## ScPd3 (Pm-3m), on the lattice of LaPd3
DFT-PBE results
remark: doubtful
density of states N(E) averaged over approximately EF ± 0.2 eV: 0.622 states/eV per atom

## Li6PBi (P-6m2), +0.75% biaxial strain in the (0001) plane
DFT-PBE results
calculated bandgap: 0.3 eV

## orthorhombic CsInOS (Pmm2), at 3 GPa
DFT-PBE results
lattice parameter a: 3.573 Å
cell length b: 4.017 Å
unit cell dimension c: 7.247 Å
crystal density: 4.722 g/cm^3
nearest-neighbor distance averaged over all atoms: 2.374 Å
shortest center-to-vertex distance in the Cs coordination polyhedron: 2.793 Å

## cubic ReCoCuPb (F-43m)
DFT-PBEsol results
density of states N(E) averaged over approximately EF ± 0.2 eV: 0.870 states/eV per atom
average vF: 2.470 10⁵ m/s
DOS spin polarization near EF: -15.07 %
largest atomic spin magnetic moment: 1.203 Bohr magnetons

## GaAl3Sb4 (Cm)
DFT-PBEsol results
remark: doubtful
εs: 15

## rock-salt NaF, +2% biaxial strain in the (001) plane
DFT-r2SCAN results
half-trace of the in-plane stress tensor (compression negative): 2.289 GPa

## tetragonal Nb2Se5 (I4/mmm)
DFT-PBE results
mean atomic volume: 40 Å³ per atom

## monoclinic GeBiSbTe4 (C2/m)
DFT-PBE results
formation energy per atom: 0.0 eV atom⁻¹

## orthorhombic BP (Fmm2)
DFT (LDA) results
lowest optical phonon frequency at Γ (imaginary shown as negative): 278.3 cm-1

## monoclinic Li2ZrO3, -3% biaxial strain in the (001) plane
DFT-PBE results
elastic strain energy: 13.97 meV/atom
half-trace of the in-plane stress tensor (compression negative): -7.182 GPa

## trigonal MgCd5Se3Te3 (P3m1), -0.5% uniaxial strain along [0001]
DFT-PBEsol results
lattice parameter a: 4.449 Å
unit cell dimension c: 21.65 Å
crystal density: 5.398 g/cm^3
nearest-neighbor distance averaged over all atoms: 2.693 Å
shortest center-to-vertex distance in the Se coordination polyhedron: 2.628 Å
longest Se–neighbour distance in the first coordination sphere: 2.681 Å

## NiAs-type NiSe
DFT-r2SCAN results
remark: doubtful: it includes the strain energy of another functional's geometry
energy per atom referenced to the P4/nmm structure: -28.53 meV/atom

## brookite TiO2, -3% uniaxial strain along [001], other dimensions held
DFT (LDA) results
CBM effective mass: 1.37 m_0
experimental value: unstrained TiO2 (anatase, I41/amd): electron mass = 1 m_e (single crystal)

## tetragonal BaYCuCoO5 (P4mm), +3% uniaxial strain along [100], other dimensions held
DFT-PBEsol results
remark: doubtful: a control may not isolate what it is meant to, or may not be quite as described
nearest-neighbor distance averaged over all atoms: 2.065 Å
shortest center-to-vertex distance in the Cu coordination polyhedron: 1.928 Å
longest Cu–neighbour distance in the first coordination sphere: 1.978 Å

## orthorhombic ordered Mg0.2Zn0.8S0.2Se0.8 (Imm2)
PBE+D3(BJ) results
mean atomic volume: 23 Å³ per atom

## hexagonal InS (P-6m2), +1.5% biaxial strain in the (0001) plane
PBE+D3(BJ) results
εzz (z normal to the (0001) plane): -1.182 %

## CsAsI4 (Cmmm)
DFT-r2SCAN results
calculated bandgap: 1.2 eV

## stishovite (SiO2) (P42/mnm)
DFT-r2SCAN results
calculated bandgap: 6.1 eV
experimental value: optical gap = 8.75 eV (single crystal, 290 K, optical absorption threshold)

## scheelite-type HfSiO4 (I41/a)
DFT-PBE results
mean atomic volume: 10 Å³ per atom
experimental value: HfSiO4 (I41/amd): volume = 10.73 Å³/atom (diffraction)

## rock-salt LaAs
DFT (LDA) results
G_VRH: 44.04 GPa
VRH Young's modulus: 110.7 GPa
elastic stiffness coefficient c11: 181.2 GPa
elastic stiffness coefficient c12: 23.07 GPa
elastic stiffness coefficient c44: 29.12 GPa

## orthorhombic SrPbAsI (Pmm2)
PBE+D3(BJ) results
remark: without LO-TO splitting
ω_max(Γ): 178 cm-1

## rhombohedral MgSnO3 (R3m)
vdW-DF-cx results
remark: doubtful: it includes the strain energy of another functional's geometry
formation energy per atom: -1.7 eV atom⁻¹

## NiPt (R-3m)
EAM (force field) results
mean atomic volume: 13 Å³ per atom

## orthorhombic ordered Sn0.5Si0.25Ge0.25O2 (Pmmm), +0.5% uniaxial strain along [100]
r2SCAN+D3(BJ) results
harmonic mean of the directional hole effective masses: 1.728 m_0

## rock-salt LaP (Fm-3m)
DFT (LDA) results
mean atomic volume: 26 Å³ per atom
experimental value: volume = 27.18 Å³/atom (diffraction)

## orthorhombic ZnGeN2 (Pna21), -3% biaxial strain in the (001) plane
DFT-PBEsol results
mean atomic volume: 11 Å³ per atom
experimental value: unstrained ZnGeN2 (Pna21): volume = 11.40 Å³/atom (diffraction)

## PdF2-type MgF2, at 20 GPa
DFT-r2SCAN results
CBM effective mass: 0.52 m_0

## IrCo2 (P3m1), at 3 GPa
SevenNet-0 (machine-learned potential) results
mean atomic volume: 12 Å³ per atom

## NaCl-type ScP
DFT-PBEsol results
B0: 105 GPa

## HfReS2Te2 (Imm2)
DFT-PBEsol results
density of states N(E) averaged over approximately EF ± 0.4 eV: 0.475 states/eV per atom

## hexagonal SiC (P63/mmc)
rSCAN results
density of states N(E) averaged over approximately EF ± 0.2 eV: 0.094 states/eV per atom

## tetragonal Ba2InAsO6 (P4/mmm)
PET-OMat-S (machine-learned potential) results
mean atomic volume: 14 Å³ per atom